First-principles data

| Formula | Symmetry | System | observed | Functional | Shear modulus [GPa] | Young's modulus [GPa] |
|---|---|---|---|---|---|---|
| CsV(SO4)2 | P-3 | - | - | r²SCAN+U | 23 | 55 |
| lanthanum scandium silicide (LaScSi) | I4/mmm | - | - | DFT-r2SCAN | 43.1 | 106 |
| Pd-Hg-Pb compound Pd3Hg4Pb3 | Im-3m | - | - | r²SCAN+rVV10 | 11 | 30 |
| AcF3 | P63/mmc | - | - | r²SCAN+rVV10 | 40 | 106 |
| CsGeIO6 | P312 | - | - | r²SCAN+rVV10 | 30 | 78 |
| zirconium titanium iron silicide (Zr2TiFe3Si3) | Ima2 | NM calculation | - | DFT-r2SCAN | 112 | 281 |
| stannous sulfide | P213 | - | SnS (Pnma): shear modulus = 23.11 GPa (polycrystal, 97% dense, ultrasonic speeds), Young's modulus = 39.6 GPa (ultrasonic pulse echo) | DFT-r2SCAN | 9 | 23 |
| ThSbTe | I4/mmm | - | - | r²SCAN+rVV10 | 39 | 100 |
| iron nickel germanide (Fe3Ni3Ge2) | R3m | - | - | DFT-r2SCAN | 53 | 145 |
| strontium europium osmium phosphide (SrEuOs4P4) | P4/mmm | - | - | DFT-r2SCAN | 56 | 142 |
| HgPd3S4 | Pm-3n | - | - | DFT-r2SCAN | 27 | 74 |
| gadolinium lead nitride (Gd3PbN) | Pm-3m | - | - | DFT-r2SCAN | 51 | 129 |
| Hf-Ni-Ga compound HfNi4Ga3 | P4/mmm | - | - | DFT-r2SCAN | 56 | 153 |
| rhombohedral silver antimony ditelluride | - | - | - | r²SCAN+rVV10 | 21 | 56 |
| n = 3 Ruddlesden–Popper Sr4Ti3O10 | - | - | - | r²SCAN+rVV10 | 102 | 253 |
| TiVCSe | Pnma | - | - | DFT-PBE | 108 | 266 |
| Ho2Au5 | C2/m | - | - | DFT-PBE | 27.8 | 77 |
| magnesiochromite (magnesium chromite) | - | - | - | DFT-PBE | 62.5 | 167 |
| VMnGe2 | P21 | - | - | DFT-r2SCAN | 73.2 | 179 |
| thallium lead tin sulfide (Tl2PbSnS4) | P21 | - | - | r²SCAN+rVV10 | 9 | 26 |
| yttrium iron garnet | Ia-3d | - | shear modulus = 78.33 GPa (garnet, cubic, 293 K, Hill average of single-crystal constants, ultrasonic pulse), Young's modulus = 206 GPa | r²SCAN+U | 77 | 199 |
| Nb3W17 | R3m | - | - | DFT-r2SCAN | 137 | 357 |
| zinc thallium arsenide (Zn4TlAs3) | R-3m | - | - | r²SCAN+rVV10 | 27 | 68 |
| La-Mg-Ag-Zn compound La3Mg3Ag2Zn | P-62m | - | - | DFT-PBE | 15 | 41 |